[LDA] InSc₂Y₃N₆ (P2/m): calculated E_g (direct) = 0.472 eV
[HSE06@PBE] GaAlN2 (P3m1), -1% uniaxial strain along [0001]: calculated E_g (direct) = 4.198 eV
[HSE06@PBE] ZrHf₃O₈ (P4̄2m): calculated E_g (direct) = 6.497 eV
[LDA] Be₂CdN₂ (P3̄m1): calculated E_g (direct) = 1.637 eV
[HSE06] 2H-WSSe (P6₃mc): calculated E_g (direct) = 2.303 eV [experimental value: WSSe (alloy, P63/mmc): optical gap 1.77 eV (1 layer, micro-photoluminescence peak)]
[revPBE] Ti₂LaKO₆ (Amm2): calculated E_g (direct) = 2.669 eV
[LDA] Pb₂Si₄As₃P₃, 2D sheet: calculated E_g (direct) = 1.167 eV
[LDA] Ga2AlN3 (P63mc): calculated E_g (direct) = 2.431 eV [experimental value: Ga2AlN3 (alloy, P63mc): band gap 4.09 eV (film, photoluminescence peak)]